First-principles data

compound & symmetry & case & method & remark & maximum zone-center phonon frequency (no LO-TO splitting) [cm⁻¹] & measured \\
\hline
ZrSn$_2$O$_6$ & P$\bar{3}$1m & in the unit cell of ZrGe$_2$O$_6$ & DFT (PBEsol) & without LO-TO splitting & 876 & - \\
LaFeGe$_3$ & I4mm & -1.5% (001) biaxial strain & SevenNet-0 (machine-learned potential) & without LO-TO splitting & 268 & - \\
CaIrAg & Imma & - & PET-OMAD-S (machine-learned potential) & without LO-TO splitting & 244 & - \\
YSc2In2N5 & Imm2 & - & DFT (PBEsol) & without LO-TO splitting & 594 & - \\
KCuC$_2$ & P4/mmm & - & DFT (PBEsol) & without LO-TO splitting & 1960 & KCuC2 (P42/mmc): highest zone-centre phonon 1959 cm⁻¹ (powder, Raman) \\
LaNbO$_4$ (lanthanum niobate) & F$\bar{4}$3m & - & r2SCAN+D3(BJ)-ATM & without LO-TO splitting & 932 & LaNbO4 (C2/c): highest zone-centre phonon 803 cm⁻¹ (at room temperature, by Raman spectroscopy, on a polycrystal) \\
Ti4ZnInO2 & P-6m2 & +2.4% biaxial strain in the (10-10) plane, other dimensions held & r2SCAN meta-GGA & without LO-TO splitting & 451 & - \\
AgInSnTe$_3$Se & P1 & - & PET-OMAD-S (machine-learned potential) & without LO-TO splitting & 205 & - \\
YZn2 & P-62m & - & DFT (PBEsol) & without LO-TO splitting & 187 & - \\
YRu$_2$B$_2$ & I4/mmm & - & r2SCAN meta-GGA & without LO-TO splitting & 589 & - \\
B2 NiMn & Pm-3m & +3% uniaxial strain along [111] & DFT-LDA & without LO-TO splitting & 265 & - \\
ZnCd$_3$Te$_3$S & Cm & - & PET-MAD-S 1.6 (machine-learned potential) & without LO-TO splitting & 274 & - \\
Ru$_7$Al$_2$ & P$\bar{3}$m1 & - & PET-OMat-S (machine-learned potential) & without LO-TO splitting & 365 & - \\
TiRuPdGa & I$\bar{4}$m2 & - & DFT (PBEsol) & without LO-TO splitting & 250 & - \\
BaCaAg$_2$Sn$_2$ & Imm2 & -0.75% (100) biaxial strain & DFT (PBEsol) & without LO-TO splitting & 161 & - \\
BaSr$_2$Cd & I4/mmm & - & PET-OMat-S (machine-learned potential) & without LO-TO splitting & 94 & - \\
Pb$_4$ZnS$_2$Te$_3$ & R3m & - & DFT (PBEsol) & without LO-TO splitting & 215 & - \\
Ti$_2$Ru$_3$RhAl$_2$ & I$\bar{4}$m2 & - & DFT (PBEsol) & without LO-TO splitting & 387 & - \\
Y2FeZnC & P4/mmm & +2.4% uniaxial strain along [110] & HSE12s & without LO-TO splitting & 703 & - \\
Ru2Ni3Ag & P4/mmm & on the lattice of Fe2Ni3Ag & PET-OMat-S (machine-learned potential) & without LO-TO splitting & 281 & - \\
MnGe & P213 & at 15 GPa & HSE06 hybrid DFT & doubtful; without LO-TO splitting & 305 & - \\
3R-molybdenum diselenide & - & -2% [11$\bar{2}$0] uniaxial strain & r2SCAN+D3(BJ) & without LO-TO splitting & 356 & MoSe2 (2H, P63/mmc): highest zone-centre phonon 353 cm⁻¹ (few layers, film, 2 layers, 300 K, confocal Raman) \\
In$_5$N$_4$P & R3m & - & GFN1-xTB (tight binding) & without LO-TO splitting & 435 & - \\
Rh$_2$PtNiAl$_4$ & R$\bar{3}$m & - & DFT (PBEsol) & without LO-TO splitting & 335 & - \\